| crystal | symmetry | system | theory | result | experimental value |
|---|---|---|---|---|---|
| tetragonal PdCu5Al2 | P4/mmm, no. 123 | - | r2SCAN meta-GGA | width of the hyperbolic range of photon energy 0.00 eV; chroma C* 15; lightness L* 86.3; redness a* 4; yellowness b* 15; least plasma energy over polarisations 5.69 eV | - |
| rhombohedral MgHfO3 | R3c, no. 161 | - | Slack's formula on r2SCAN's elastic constants | lattice thermal conductivity at 300 K by Slack's formula 16.7 W/(m K) | - |
| ZnAlPSe | R3m | - | Boltzmann equation in r2SCAN+rVV10 | share of the lattice thermal conductivity that is tunnelling between modes at 300 K by the Boltzmann equation in r2SCAN 0.29 %; ratio of the lattice thermal conductivity in r2SCAN with dispersion forces at 300 K in the best direction to that in the worst 1.3; lattice thermal conductivity in r2SCAN with dispersion forces at 300 K in the worst direction 20.96 W/(m K); mean width of the phonons, as a share of their frequency, in r2SCAN with dispersion forces at 300 K 0.7 %; mean lattice thermal conductivity at 300 K by the Boltzmann equation in r2SCAN 25.13 W/(m K) | - |
| hexagonal ZnWN2 | P63/mmc, no. 194 | - | Boltzmann equation in r2SCAN | share of the lattice thermal conductivity that is tunnelling between modes at 300 K by the Boltzmann equation in r2SCAN 1.02 %; ratio of the best direction's lattice thermal conductivity to the worst's at 300 K by the Boltzmann equation in r2SCAN 3.22; lattice thermal conductivity in its worst direction at 300 K by the Boltzmann equation in r2SCAN 6.91 W/(m K); mean width of the phonons, as a share of their frequency, at 300 K by the Boltzmann equation in r2SCAN 1.24 %; mean lattice thermal conductivity in r2SCAN at 300 K 17.2 W/(m K) | - |
| Ti4GaC3 MAX phase | - | - | r2SCAN meta-GGA | volume 12 Å³ per atom | - |
| orthorhombic Zr3Mn4Ge4 | Immm, no. 71 | - | r2SCAN meta-GGA | largest atomic moment 3.31 μB; magnetisation 0.00 T; size of the spin polarisation at Fermi level 0.00 %; lead of parallel spins over the best other order -78 meV per magnetic atom | - |
| (211) tetragonal ThFe4Al8 surface | I4/mmm, no. 139 | - | r2SCAN meta-GGA | surface energy 1.8 J/m² | - |
| (110) tetragonal MgPd8 surface | I4/mmm, no. 139 | - | r2SCAN meta-GGA | surface energy 1.7 J/m² | - |
| orthorhombic Sr2Cu3O5 | Cmmm, no. 65 | - | r2SCAN+U | highest vibration at Γ, without the longitudinal shift 600 cm⁻¹; share of the strongest infrared line in the strength of all 29 %; strength of the strongest infrared line 1636 km/mol per formula unit; strength per volume of all the infrared lines 43.13 km/mol per Å³; frequency of the strongest infrared line 553 cm⁻¹ | - |
| tetragonal Ga2SiSe | I-42d, no. 122 | - | HSE06 hybrid DFT | computed least direct gap 1.78 eV; density 4.38 g/cm³; energy above competing phases 42 meV/atom | - |
| hexagonal CaGa12O19 | P63mc, no. 186 | - | r2SCAN meta-GGA | net magnetic moment 0.0 μB per atom | - |
| tetragonal MgZn2BeO4 | I-42m, no. 121 | - | r2SCAN meta-GGA | net magnetic moment 0.0 μB per atom | - |
| defect chalcopyrite ZnGa2Te4 | I-4 | - | HSE06 with spin-orbit coupling where it matters, at 300 K | density-of-states mass of the holes in HSE06 0.57 mₑ | - |
| tetragonal La2BiN | P4/nmm, no. 129 | - | optB86b-vdW | net magnetic moment 0.0 μB per atom | - |
| hexagonal InTi3N2 | P63/mmc, no. 194 | - | r2SCAN meta-GGA | density 6.26 g/cm³; energy above competing phases 19 meV/atom; cohesive energy 5.78 eV/atom; states at Fermi level 0.54 per eV per atom | - |
| (310) tetragonal LuAsO4 surface | I41/amd, no. 141 | - | r2SCAN meta-GGA | surface energy 0.9 J/m² | - |
| orthorhombic IrSbS | Pca21, no. 29 | - | r2SCAN+rVV10 | formation energy -0.6 eV per atom | - |
| tetragonal Bi3O2S3 | I4/mmm, no. 139 | - | r2SCAN meta-GGA | formation energy -0.8 eV per atom | - |
| (010) orthorhombic Hf2ZnC surface | Cmcm, no. 63 | - | r2SCAN meta-GGA | surface energy 1.7 J/m² | - |
| rhombohedral HgZnSeS | R3m, no. 160 | - | r2SCAN meta-GGA | lattice thermal conductivity in its best direction at 300 K by the Boltzmann equation in r2SCAN 2.36 W/(m K); rise in the lattice thermal conductivity in r2SCAN at 300 K with one isotope of each element 1.41 % | - |
| monoclinic (C5H6N5)2Cl2·H2O | P2/c, no. 13 | wavelength: 589 | HSE06 with independent particles | absorption coefficient at 589 nm on HSE06's bands 0 per μm; electronic permittivity by independent particles on HSE06's bands 3.02; Abbe number on HSE06's bands 22.7 | - |
| rhombohedral HfTa3C4 | R-3m, no. 166 | - | r2SCAN meta-GGA | density 14.00 g/cm³; energy above competing phases 2 meV/atom; cohesive energy 8.39 eV/atom; states at Fermi level 0.27 per eV per atom | - |
| (331) cubic RuAuBe2 surface | Fm-3m, no. 225 | - | r2SCAN+rVV10 | surface energy 2.8 J/m² | - |
| hexagonal Zr5Sb3As | P63/mcm, no. 193 | element: Sb | r2SCAN+rVV10 | range of the isomer shifts of ¹²¹Sb's sites 0.00 mm/s; quadrupole coupling of ¹²¹Sb 4.48 mm/s | - |
| rhombohedral NaLu2F7 | R-3m, no. 166 | - | DD-r2SCANH with spin-orbit coupling | computed band gap 12.4 eV | - |
| cubic Ga7AlAs8 | F-43m, no. 216 | - | r2SCAN+rVV10 | shear modulus 47 GPa; Young's modulus 117 GPa | - |
| hexagonal KSnSb | P63mc, no. 186 | - | HSE06+D3 | computed band gap 0.8 eV | band gap 0.54 eV (powder, diffuse reflectance) |
| orthorhombic Ba2U2O7 | Imma, no. 74 | - | r2SCAN meta-GGA | formation energy -3.5 eV per atom | Ba2U2O7 (phase not stated): formation enthalpy -3740 kJ/mol, or -3.5239 eV/atom (298.15 K, solution calorimetry) |
| beta-Mg3As2 | P-3m1, no. 164 | - | r2SCAN meta-GGA | volume 21 Å³ per atom | Mg3As2 (Pn-3m): volume 22.70 Å³/atom (diffraction) |
| (112) tetragonal Zr3TiO8 surface | I-42m, no. 121 | - | r2SCAN meta-GGA | surface energy 1.3 J/m² | - |
| Er3Ni2Ga4 | P-6 | - | r2SCAN with the coupling to phonons | Sommerfeld coefficient γ in r2SCAN, with any correction for spin-orbit coupling 12.75 mJ/(mol K²) | - |
| monoclinic TiO(SO4) | C2/c, no. 15 | - | r2SCAN+rVV10 | volume 12 Å³ per atom | TiO(SO4) (Pnma): volume 12.95 Å³/atom (298 K, diffraction) |